Simulation summary

Crystal; Symmetry; Case; measured; Functional; Remark; Result
AgPS3; C2/m; (110) surface, film 22.6 angstroms in thickness; -; PBE+D3; doubtful: it includes the strain energy of another functional's geometry; surface formation energy 0.18 J m⁻²
RbCOF3; P21/c; -; -; PBEsol; -; "length of lattice vector a 5.710 Å; unit cell dimension b 7.410 Å; c-axis length 8.959 Å; β (conventional cell) 91.35 degrees"
wurtzite GaSb; -; (11-20) surface, film 4.4 angstroms in thickness; -; revPBE; doubtful: it includes the strain energy of another functional's geometry; surface formation energy 0.26 J m⁻²
Co; Fm-3m; -; "Co (P63/mmc): plasma energy = 3.97 eV (Drude fit by eye to infrared optical constants), product of resistivity and mean free path = 12.2 10⁻¹⁶ Ω m² (film, by Fuchs' model, Fuchs-Sondheimer fit of resistivity against thickness); Co (cubic close-packed (fcc), nanocrystalline, Fm-3m): ordered moment = 1.8 μB (film, 21.6 nm, for Co, 300 K, SQUID magnetometry)"; PBE; -; "average DOS within approximately ±0.4 eV of the Fermi level 1.141 states/eV per atom; spin polarisation near the Fermi level -69.28 %; largest local spin magnetic moment μ_spin 1.660 μ_B; Drude plasma energy ħω_p averaged over directions 7.458 eV; product of resistivity and electron mean free path, averaged over directions 4.564 10⁻¹⁶ Ω m²"
PtNiSi2; Pmn21; (100) surface, 3.5 Å film; -; PBEsol; -; average DOS within approximately ±0.2 eV of the Fermi level 0.532 states/eV per atom
InB5Al2N8; I-4m2; -; -; HSE06@PBE; -; "calculated largest energy gap near the Fermi level 4.513 eV; calculated occupied-unoccupied gap 4.513 eV"
Si4C3Ge; Cm; (010) surface, film 8.0 angstroms in thickness; -; PBEsol; -; "avg. NN distance r_NN 1.917 Å; height difference between the highest and lowest nuclei in the film 8.226 Å; min. internuclear distance 1.781 Å"
SnSSe; P21/m; -; -; HSE06+D3(BJ); -; calculated smallest direct gap 1.574 eV
Li2TaNbO6; R3; -; -; vdW-DF-cx; doubtful: it includes the strain energy of another functional's geometry; ΔH_f -2.72 eV atom⁻¹
MnTe2; Pa-3; -; -; LDA; -; net magnetization 1.05 μ_B/atom
HfTiB4; P6/mmm; vanadium substituting for titanium, 1-in-4 replacement; -; LAK; doubtful: it includes the strain energy of another functional's geometry; ΔE_sub 1.17 eV
CsCl-type ScRu; -; (110) surface, film 13.4 angstroms in thickness; -; r²SCAN; -; WF 4.17 eV
B3As2N; Cmc21; -; -; PBEsol; -; "longitudinal sound speed in the polycrystalline material 8.949 km/s; shear sound speed (polycrystalline) 5.735 km/s; elastic Debye temperature θ_D 855.9 K"
Ga4SbAs3; P-43m; -; -; MACE-MPA-0 (machine-learned potential); -; ΔH_f -0.28 eV atom⁻¹
h-TiAl2; -; (010) surface, film 6.0 angstroms in thickness; -; LDA; -; surface formation energy 1.83 J m⁻²
Ga2AlInAs2BiSb; Pm; -; -; PET-MAD-S 1.6 (machine-learned potential); -; bulk modulus K 52 GPa
rock salt MgSe; Fm-3m; -; -; PBE; -; highest phonon frequency at q = 0 for the cell used in the calculation 206.4 cm^-1
calcite-type CoCO3; -; -; -; vdW-DF-C09; -; largest local spin magnetic moment μ_spin 2.544 μ_B
ZrMoN2; P-6m2; O substituting for N, 1 in 18; -; r²SCAN; -; ΔE_sub -1.07 eV
Al; -; (10-10) thin film, ~7 Å thick; -; PBE; -; WF 4.20 eV
Hf3TiS8; P2/m; neutral hafnium vacancy (site 3 of 3), 24-atom supercell; -; LDA; doubtful: the moment doesn't fit the electron count, so bands are partly filled on this k-mesh; "total spin moment m_s of the cell 0.523 μ_B; largest local spin magnetic moment μ_spin 0.091 μ_B"
Hf2GeSiO8; I-4; -; -; MACE-MPA-0+D3(BJ) (machine-learned potential); -; "C44 82.91 GPa; highest phonon frequency at q = 0 for the cell used in the calculation 820.4 cm^-1; ν_VRH 0.310; longitudinal sound speed in the polycrystalline material 6.781 km/s; shear sound speed (polycrystalline) 3.561 km/s; elastic Debye temperature θ_D 548.5 K"
Al2CS; R-3m; -; -; PBEsol; doubtful; average DOS within approximately ±0.2 eV of the Fermi level 0.041 states/eV per atom
lonsdaleite Si; -; (0001) surface, H-capped slab of thickness 19.1 Å; -; PBE; -; ionisation energy 4.50 eV
MgSb2O6; P42/mnm; neutral native oxygen interstitial, 36-atom host supercell, chemical potentials taken from the elemental phases; -; MACE-MPA-0+D3(BJ) (machine-learned potential); -; formation energy E_f 2.23 eV
Sb2SeTe2; -; sheet; -; HSEsol; -; CBM depth below vacuum 4.28 eV
ScInAlN3; P3m1; neutral indium antisite on the aluminum site, 24-atom host supercell, chemical potentials taken from the elemental phases; -; PBEsol; -; formation energy E_f 3.24 eV
InGaS3; R3c; (11-20) surface, film 6.4 angstroms in thickness; -; PET-OMAD-S (machine-learned potential); -; surface formation energy 0.37 J m⁻²
NiMn; R-3m; (10-10) surface, film 3.5 angstroms in thickness; bulk NiMn (L1_0, P4/mmm): band gap = 0 eV (a metal, no gap); PBEsol; doubtful; calculated band gap 0.00 eV
NbP; I41md; -; -; PBEsol; -; ΔH_f -1.11 eV atom⁻¹
CoB; Pnma; (001) surface, film 5.8 angstroms in thickness; -; AM05; -; average DOS within approximately ±0.2 eV of the Fermi level 0.879 states/eV per atom
HfZrO4; I41/a; -; -; HSE03; -; calculated band gap 5.71 eV